DFT results

With HSEsol, we obtain for the (112̄0) InGaBP₃ surface (P3m1, No. 156) (d_slab = 3.7 Å) a calculated lowest direct bandgap of 2.361 eV.
Calculations on an indium atom occupying a tin lattice site (InSn) in inverse spinel magnesium orthostannate (Imma, No. 74) (1 out of 4) with PET-OMat-S (machine-learned potential) yield an energy of substitution of 2.2 eV.
With r2SCAN, we obtain for the (110) Si₂SnGe surface (P4/mmm, No. 123) (d_slab = 10.9 Å) a density of states within about 0.2 eV of the Fermi energy of 0.385 states/eV per atom.
With PBE, we obtain for Lu3GaO6 (R-3) a calculated band gap Eg of 3.9 eV.
Calculations on Fe₂SeTe (Pmmn, No. 59) with vdW-DF-cx (remark: doubtful: it includes the strain energy of another functional's geometry) yield a formation energy of 0.1 eV atom⁻¹.
Calculations on the (010) surface of Ge2N2O (Cmc21) (5.8 Å film) with PBE+D3(BJ) (remark: doubtful: it includes the strain energy of another functional's geometry) yield a surface energy σ of 1.6 J m-2.
Calculations on the (0001) dhcp aluminium surface (d_slab = 4.7 Å) with SCAN (remark: doubtful) yield a density of states within about 0.2 eV of the Fermi energy of 0.484 states/eV per atom.
With PBEsol+D3, we obtain for the (001) AuGa surface (Pnma, No. 62) (d_slab = 9.4 Å) (remark: doubtful) a density of states within about 0.2 eV of the Fermi energy of 0.385 states/eV per atom.
Calculations on Zr₅Be (R32, No. 155) with PET-OMAD-S (machine-learned potential) yield a shear modulus (VRH average) of 24.91 GPa, a polycrystalline Young's modulus (Hill) of 68.51 GPa, a maximum phonon frequency at Γ (simulation cell) of 396.7 cm^-1, a Poisson's ratio νH in the Hill approximation of 0.375, a polycrystalline P-wave velocity of 4.435 km s⁻¹ and a shear sound speed (polycrystalline) of 1.981 km s⁻¹.
With PBE, we obtain for the (100) surface of Rh2GeSi (Pmn21) (8.0 Å film) a density of states within about 0.2 eV of the Fermi energy of 0.618 states/eV per atom.
Calculations on Sr3Ti2RuO9 (P-3m1) with r2SCAN yield a volume of 12 Å³/atom.
With HSE06@PBE, we obtain for Mg₃SSe₂ (P3m1, No. 156) a calculated lowest direct bandgap of 3.499 eV.
With PBE+D3(BJ), we obtain for a sheet of VAsBr (P3m1) (3 layers) a density of states within about 0.2 eV of the Fermi energy of 0.793 states/eV per atom, a degree of spin polarisation around EF of 17.33 % and a highest spin moment of any atom of 0.665 μ_B.
Calculations on the (010) MgZn₂Se₃ surface (Imm2, No. 44) (d_slab = 6.1 Å) with PBE (remark: doubtful: it includes the strain energy of another functional's geometry) yield a surface energy σ of 0.4 J m-2.
With PBEsol, we obtain for the (0001) LiFe₆Ge₄ surface (R3̄m, No. 166) (d_slab = 19.1 Å) a calculated band gap Eg of 0.0 eV.
Calculations on a (100)-oriented film of LaMnAs (~8 Å thick, indexed on the ordered crystal's axes, outermost La replaced by Pr) with PBEsol yield a calculated band gap Eg of 0.0 eV.
Calculations on a neutral missing tantalum atom (VTa) in rock salt tantalum(IV) carbide (32 atoms/cell) with PW91 yield a density of states within about 0.4 eV of the Fermi energy of 0.319 states/eV per atom.
Calculations on Zr₂TiS₃Se₃ (R3, No. 146) with LDA yield a calculated band gap Eg of 0.0 eV.
Calculations on the (010) WGeSi surface (Cm, No. 8) (d_slab = 9.2 Å) with LDA (remark: doubtful: it includes the strain energy of another functional's geometry) yield a surface energy σ of 2.3 J m-2.
Calculations on Bi₃SbSe₃Te₃ (Pm, No. 6) with PBE+D3(BJ) yield a formation energy of -0.3 eV atom⁻¹.
Calculations on a neutral missing sodium atom (VNa) (site 3 of 4) in Na₆AsPSe₈ (P4̄, No. 81) (supercell size: 32 atoms, reference: pure elements) with PET-OMat-S (machine-learned potential) yield an E_f of 2.4 eV.
Calculations on delta-tungsten mononitride (P6̄m2, No. 187) with r2SCAN yield a density of states within about 0.4 eV of the Fermi energy of 0.495 states/eV per atom.
With r2SCAN, we obtain for an atomically thin sheet of CdI2-type platinum(IV) selenide (N = 2 layers) a calculated band gap Eg of 0.3 eV. As measured, PtSe2 (1T bilayer, P-3m1) has a band gap of 0.62 eV (few layers, film, 2 layers, scanning tunneling spectroscopy).
With PBEsol, we obtain for Al₂NAs (P4̄m2, No. 115) a lattice parameter a of 3.510 Å, a lattice constant c of 5.060 Å, a mass density of 3.806 g cm⁻³, an average nearest-neighbour interatomic distance of 2.081 Å and an average bond length from Al to its 2 closest atoms of 1.980 Å.
With HSE06@PBE, we obtain for an atomically thin sheet of HfZrSn₂S₈ (Pm, No. 6) (1 monolayer) a calculated band gap Eg of 2.2 eV.
Calculations on a lithium atom occupying a sodium lattice site (Li_Na) in NaV₂O₄ (P2/m, No. 10) (1 out of 4) with PBE yield an energy of substitution of -0.5 eV.
Calculations on the (11-20) surface of Ga3P2As (P3m1) (5.8 Å film) with PBEsol yield a calculated lowest direct bandgap of 0.556 eV.
With SevenNet-l3i5 (machine-learned potential), we obtain for DyLaCdZn (F-43m) a bulk modulus of 52 GPa.
With r2SCAN, we obtain for epsilon-Fe2N-type tungsten hemicarbide a density of states within about 0.4 eV of the Fermi energy of 0.536 states/eV per atom.
Calculations on the (010) Ge₃SSeTe surface (Cm, No. 8) (d_slab = 10.0 Å) with PBE yield a valence band maximum below the vacuum level of 5.0 eV.
Calculations on La₂Si₃O₉ (P6₃/m, No. 176) with LDA yield a lattice parameter a of 6.658 Å and a lattice constant c of 10.04 Å.
Calculations on a neutral missing lanthanum atom (VLa) (site 7 of 7) in La₇RuPdTe₂ (Cm, No. 8) (33 atoms/cell) with r2SCAN+rVV10 (remark: doubtful: the average over energy may be far from the value at the Fermi level itself, and can even change the other way) yield a density of states within about 0.4 eV of the Fermi energy of 0.926 states/eV per atom.